{"compound": "perovskite gadolinium scandium oxide", "method": "revPBE+D3", "mean atomic volume [Å³/atom]": 12.5, "measured": "volume 12.47 Å³/atom (diffraction)"}
{"compound": "HgCs₂Se₂", "space_group": "Pbam, #55", "method": "r2SCAN+D3", "a-axis lattice constant [Å]": 8.250, "b-axis lattice constant [Å]": 10.335, "lattice constant c [Å]": 4.750, "measured": "a = 8.185, b = 10.33, c = 4.711 Å (100 K, diffraction, on the paper's own axes)"}
{"compound": "EuSe₂ (europium diselenide)", "space_group": "I4/mcm, #140", "method": "revPBE+D3", "ΔEf [eV atom⁻¹]": -1.45}
{"compound": "inverse spinel magnesium ferrite", "space_group": "Imma, #74", "method": "r2SCAN+U", "a-axis lattice constant [Å]": 5.928, "b-axis lattice constant [Å]": 5.930, "lattice constant c [Å]": 8.367}
{"compound": "hcp elemental ruthenium", "method": "r2SCAN0", "mean atomic volume [Å³/atom]": 13.1, "measured": "volume 13.57 Å³/atom (diffraction)"}
{"compound": "LiZnP", "space_group": "F-43m", "system": "on the r2SCAN structure", "method": "hybrid DFT (HSE06)", "calculated band gap [eV]": 1.89, "measured": "band gap 2.04 eV (direct)"}
{"compound": "B1 hafnium(IV) carbide", "method": "r2SCAN0", "a-axis lattice constant [Å]": 4.639, "measured": "a = 4.648 Å (B1)"}
{"compound": "ferroelectric sodium nitrite", "method": "r2SCAN+D4", "remark": "the highest of several in any direction", "ωLO(Γ) [cm-1]": 1387}